Simulation summary

## BaTi2O5 (C2)
DFT-HSE06 results
remark: without LO-TO splitting
top optical phonon: 915 cm⁻¹
observed: highest zone-centre phonon = 881.5 cm⁻¹ (confocal Raman)

## rhombohedral BaCa2(AsO4)2 (R-3m)
DFT-HSE06 results
remark: without LO-TO splitting
top optical phonon: 863 cm⁻¹

## wurtzite-derived Mg2SbN3
DFT-HSE06 results
remark: without LO-TO splitting
top optical phonon: 759 cm⁻¹

## ZrNF (P21/c)
DFT-r2SCAN results
remark: without LO-TO splitting
top optical phonon: 810 cm⁻¹

## pyrochlore La2Zr2O7
r²SCANh results
remark: without LO-TO splitting
top optical phonon: 747 cm⁻¹

## tetragonal Hf2TiO6 (P4_2/mnm)
r²SCAN0 results
remark: without LO-TO splitting
top optical phonon: 835 cm⁻¹

## montroydite (HgO) (Pnma)
r²SCANh results
remark: without LO-TO splitting
top optical phonon: 613 cm⁻¹

## rhombohedral Y3VO6 (R-3)
r²SCAN+U results
remark: without LO-TO splitting
top optical phonon: 634 cm⁻¹

## tetragonal AgZn2InS4 (I-4)
DFT-HSE06 results
remark: without LO-TO splitting
top optical phonon: 322 cm⁻¹

## chalcopyrite BeSiAs2 (I-42d)
r²SCANh results
remark: without LO-TO splitting
top optical phonon: 561 cm⁻¹

## orthorhombic MgCrVO4 (Imma)
r²SCAN+U results
remark: without LO-TO splitting
top optical phonon: 678 cm⁻¹

## monoclinic RbNb2PSe10 (Pc)
HSEsol results
remark: without LO-TO splitting
top optical phonon: 493 cm⁻¹

## monoclinic BiAl(BO3)2 (C2)
DFT-r2SCAN results
remark: without LO-TO splitting
top optical phonon: 1449 cm⁻¹

## monoclinic ZnSc2O4 (C2/m)
r²SCANh results
remark: without LO-TO splitting
top optical phonon: 726 cm⁻¹

## tetragonal NaErMo2O8 (I-4)
r²SCANh results
remark: without LO-TO splitting
top optical phonon: 916 cm⁻¹

## high-temperature tetragonal NbO(PO4)
DFT-HSE06 results
remark: without LO-TO splitting
top optical phonon: 1192 cm⁻¹